First-principles data

Compound	Space group	Functional	Average volume per atom [Å3/atom]	experiment
Cs2Pb2BrCl5	Cm	PET-OMat-S (machine-learned potential)	36.6	-
Ba2CaNbSe6	C2/m, no. 12	PBEsol	27.9	-
CuHg2GaTe2S2	P1, no. 1	PET-OMat-S (machine-learned potential)	27.1	-
wurtzite-derived Mg2PN3	-	SCAN+rVV10	10.6	volume 10.87 Å³/atom (diffraction)